DFT results

Formula	Space group	System	lab value	Method	Remark	Result
Ga5Al3As8	P3m1	-	-	PET-OMat-S (machine-learned potential)	-	Tr(κ_L)/3 at room temperature 24.25 W/(m·K); κ_L perpendicular to c at room temperature 28.67 W/(m·K); lattice thermal conductivity in the c direction at room temperature 15.41 W/(m·K); mean κ_lat of the monoisotopic crystal at room temperature 24.56 W/(m·K)
Mg2CdHg4S7	R3m	-	-	DFT (r2SCAN)	-	volume 25.0 A^3/atom
Zn2Si2P3Sb	C2	on the lattice of Cd2Si2P3Sb	-	DFT (PBEsol)	doubtful	static dielectric constant κ 16.1
InGa2Sb3	C2221	-	-	DFT (PBEsol)	-	bulk modulus B 48 GPa
TaAgAl2	P4/mmm	-	-	hybrid DFT (HSE06)	-	density of states within about 0.2 eV of the Fermi energy 0.199 states/eV per atom; mean Fermi speed 6.545 10⁵ m/s
cubic Laves phase NbCo2	-	+3% uniaxial deformation along [111]	-	DFT (PBEsol)	-	frequency of the lowest Γ-point optical mode (negative values denote imaginary frequencies) -83.16 cm⁻¹
CdMgZnS3	Cc	-	-	DFT (PBEsol)	-	hole eff. mass (directional harmonic avg.) 0.434 m_0; shear modulus (VRH average) 22.00 GPa; VRH-averaged elastic modulus E 59.31 GPa; maximum zone-centre phonon frequency ω_max of the modelled cell 346.8 cm⁻¹; E_mix (ref. CdZn2S3 and CdMg2S3, both Cc) 3.399 meV/atom; ν (Hill average) 0.348
CuIn2	Fm-3m	-	-	DFT (LDA)	-	frequency of the lowest Γ-point optical mode (negative values denote imaginary frequencies) 128.5 cm⁻¹
Zr3Cu4Si2	P-62m	on the lattice of Zr3Cu4Ge2	-	HISS	-	computed E_gap 0.00 eV
Pd3In	Pm-3m	-	Pd3In (I4/mmm): formation enthalpy -212.6 kJ/mol (powder, 320 K, liquid-tin solution calorimetry)	PET-OMAD-S (machine-learned potential)	-	formation energy per atom -0.45 eV/atom
Co4NiAu	P4/mmm	-	-	LDA (VWN)	-	net spin moment 1.17 μB per atom
PbTi2SnO6	Amm2	(001) in-plane biaxial strain of +3.6%, no out-of-plane cell relaxation	-	DFT (r2SCAN)	-	mean nearest-neighbour distance 1.980 Å; min. O–1NN distance 1.703 Å; maximum first-shell bond length around oxygen 2.069 Å